RuCoGeSi [P2<sub>1</sub>], (100) surface, 13.9 Å thick film by PBEsol → surface energy 1.86 J/m2
Ba<sub>2</sub>CaMoO<sub>6</sub> [Fm-3m], (110) surface, 6.0 Å thick film by vdW-DF → electron affinity 2.13 eV
Rb2SnO2 [P212121], (100) surface, 5.9 Å film by r²SCAN+D3(BJ) → ionization energy 2.96 eV
ordered Ga<sub>0.5</sub>Al<sub>0.5</sub>N, (11-20)-oriented slab, approx. thickness 8 Å, Sc instead of the outermost Ga by LDA → ionization energy 4.54 eV
BaFe<sub>2</sub>PAs [I4mm], (100) surface, 3.9 Å thick film by PBE (remark: doubtful) → surface energy 1.28 J/m2
beta-GaSe, 2D form, 3 layers thick by PBE0@PBE → calculated band gap 2.65 eV; vs expt.: GaSe (P63/mmc): band gap = 2.3 eV (film, 3 layers, 77 K, scanning tunnelling spectroscopy)
WS<sub>2</sub> [P6<sub>3</sub>/mmc], 2D form, 3 layers thick by PBE+D3(BJ) → cleavage energy 0.58 J/m2
FeSbAs [Pmn21] by PBE (remark: doubtful) → density of states within about 0.2 eV of the Fermi level 0.404 states/eV per atom